DFT results

WC gives a rhombohedral Ca2F3Cl(11-20) slab (space group R3m) (7.8 Å thick) an electron affinity (EA) of 0.75 eV.
DFT-LDA gives a WC-type MoN(11-20) slab (space group P-6m2) (12.8 Å thick) (remark: doubtful: it includes the strain energy of another functional's geometry) an E_surf of 2.46 J m-2.
PBE+D3(BJ) gives a two-dimensional structure of SnBiSbSe4 a theoretical largest energy gap near the Fermi level of 0.573 eV and a theoretical energy separation between the highest filled and lowest empty states of 0.573 eV.
PET-OMat-S+D3(BJ) (machine-learned potential) gives a neutral N vacancy (site 5 of 16) in triclinic Si9Ge3N16 (space group P1) (28-atom cell, chemical potentials of the pure elements) a defect formation energy of 4.25 eV.
PET-OMAD-S (machine-learned potential) gives orthorhombic Ta2AsP (space group Imm2) an isotropic shear modulus μ (Hill approximation) of 99.75 GPa and an aggregate Young's modulus Y (VRH) of 254.9 GPa.
revPBE gives a (0001) surface slab of Te (≈12 Å thick, Te → S substitution at the outermost Te sites) (remark: doubtful) a mean density of states in a window of roughly ±0.2 eV centred on EF of 0.098 states/eV per atom.
r2SCAN meta-GGA gives the (110) surface of IrCoCdSi (space group P4mm) (6.0 Å film) (remark: doubtful) a workfunction of 4.60 eV.
DFT (PBE) predicts that an orthorhombic Cu-Al compound CuAl7(010) slab (space group Cmmm) (5.8 Å thick) (remark: doubtful: the k-mesh, or the interpolation on it, may be too coarse) has a mean density of states in a window of roughly ±0.2 eV centred on EF of 0.396 states/eV per atom.
DFT-LDA gives As substituting for Si (next to 3 Ge and 1 Si) in GeSi2 (space group P3m1) (1 in 16) an energy of substitution of 0.40 eV.
DFT (PBE) gives CoCu3 (space group Fm-3m) a mean atomic volume of 11.8 Å3/atom.
PBEsol+D3(BJ) gives monoclinic GePbN2O (space group Cm) (remark: doubtful: it relaxed to a cell whose proportions differ from the given one's by over 8%) a directional harmonic mean hole mass ⟨1/mh*⟩⁻¹ of 2.722 m_0.
DFT (PBEsol) predicts that a neutral Hf vacancy (site 3 of 3) in monoclinic hafnium zirconium nitride (Hf5ZrN6) (space group P2/m) (24-atom host supercell) has a mean outward relaxation of the nearest neighbours around the defect of 0.096 angstrom and a largest displacement of a host atom of 0.102 angstrom.
WC gives a monoclinic Ta-W-Mo compound TaW2Mo(001) slab (space group C2/c) (9.0 Å thick) a workfunction of 4.46 eV.
HSE06 hybrid DFT predicts that the (100) face of tetragonal hafnium zirconium titanium oxide (HfZrTi2O8) (space group I-4m2) (10.2 Å thick) has a valence band maximum below the vacuum level of 8.08 eV.
WC predicts that a substitutional S impurity at the P site in orthorhombic In3PAs2 (space group Pmm2) (site fraction 1/4) (remark: doubtful: it includes the strain energy of another functional's geometry) has an energy of substitution of -0.17 eV.
PBE0@PBE predicts that a two-dimensional structure of 2H-WS2 (2 monolayers) has a theoretical Eg of 2.64 eV. As measured, WS2 (2H monolayer, P63/mmc) has an optical gap of 2.02 eV (monolayer, film, 80 K, photoluminescence).
r2SCAN meta-GGA gives Fe substituting for In (next to 2 As, 1 P and 1 Sb) in In6SbAs2P3 (space group P31m) (1 in 18) a theoretical energy separation between the highest filled and lowest empty states of 0.149 eV.
DFT-LDA gives a two-dimensional structure of monoclinic Ga6TeSe3S2 (space group Cm) (number of layers: 1) (remark: doubtful: it includes the strain energy of another functional's geometry) an enthalpy of formation of -0.53 eV atom⁻¹.
PW91 gives Ta2Si3C5 (space group Cm) (remark: doubtful) a mean density of states in a window of roughly ±0.4 eV centred on EF of 0.226 states/eV per atom.
r2SCAN meta-GGA gives monoclinic lead zinc cadmium telluride (Pb10ZnCdTe12) (space group C2/m) a mean atomic volume of 33.5 Å3/atom.
DFT (PBE) predicts that a neutral Te-on-Pb antisite (next to 2 Se and 4 Te) in monoclinic Pb2Sn4Se3Te3 (space group P2/m) (24-atom cell, chemical potentials of the pure elements) has a defect formation energy of 1.53 eV.
DFT (PBE) predicts that a FeB-type YNi(001) slab (8.1 Å thick) has a workfunction of 3.06 eV.
DFT (PBE) gives Pt2GeSi (space group P21/m) a unit cell dimension a of 5.736 angstrom, a lattice constant b of 3.682 angstrom, a length of lattice vector c of 6.120 angstrom, a crystallographic density Dx of 12.61 g/cm³, an average nearest-neighbour interatomic distance of 2.463 angstrom and a conventional unit cell angle β of 90.29 deg.
optB88-vdW gives the (10-10) surface of L11 NiCu (space group R-3m) (4.3 Å film) a mean density of states in a window of roughly ±0.2 eV centred on EF of 1.346 states/eV per atom.